Crystal; Space group; Case; Functional; Remark; Result; lab value
SrCaHf2O6; P4/mmm; -; SevenNet-0 (machine-learned potential); -; energy of formation -3.3 eV per atom; -
Ni2SiAs; Pmn21; -; DFT-PBE; doubtful; density of states at the Fermi level 0.453 states/eV per atom; -
SnCdO2; P4mm; on the lattice of SnZnO2; hybrid DFT (HSE06); -; calculated band gap 1.0 eV; -
GaAl4P5; R3m; +2% biaxial strain in the (0001) plane; DFT-PBEsol; -; strain normal to the (0001) plane -1.049 %; -
NbWGeSi3; Amm2; +3.6% biaxial strain in (100), no Poisson relaxation; DFT-PBE; -; "density of states within about 0.2 eV of the Fermi level 0.294 states/eV per atom; energy relative to the unstrained cell 51.88 meV/atom; mean in-plane stress, positive in tension 14.16 GPa"; -
Co6Al2C; P4/mmm; -; MACE-MPA-0 (machine-learned potential); without LO-TO splitting; top optical phonon 612 cm⁻¹; -
CuMn2O3; I4/mmm; -; DFT-PBE; -; "density 5.920 g/cm³; mean distance to the nearest neighbour 2.121 Å; lattice constant a 3.082 Å; lattice constant c 13.08 Å; mean distance from the Mn site to its 6 nearest neighbours 2.166 Å"; -
γ-CuBr; -; -; r²SCAN+D3(BJ); -; mean electron mass 0.19 electron masses; electron mass 0.28 m_e
CoNi2B3; Amm2; -; SevenNet-l3i5 (machine-learned potential); -; bulk modulus 275 GPa; -
AuScF4; R-3m; -; revPBE; -; mean electron mass 0.74 electron masses; -
ZrMoS4; P2/m; -; revPBE; doubtful: it includes the strain energy of another functional's geometry; energy of formation -0.9 eV per atom; -
3C-SiC; F-43m; -2% biaxial strain in the (001) plane; non-SCC DFTB (tight binding); without LO-TO splitting; top optical phonon 850 cm⁻¹; unstrained SiC (3C (zinc blende), F-43m): highest zone-centre phonon 797.5 cm⁻¹ (292 K, FTIR reflectance)
PtPdZn2; Pmmm; -2% (001) biaxial strain; PET-OMAD-S (machine-learned potential); -; "energy relative to the unstrained cell 9.409 meV/atom; mean in-plane stress, positive in tension -5.439 GPa"; -
Cu2CeYSe4; C2/m; -; DFT-PBEsol; -; mean distance from the Cu site to its 6 nearest neighbours 2.745 Å; -
TiTa3NbC5; R3m; -; RPBE; -; density of states within about 0.2 eV of the Fermi level 0.289 states/eV per atom; -
LiBiF6; R-3; -; PET-MAD-S 1.6 (machine-learned potential); -; bulk modulus 21 GPa; -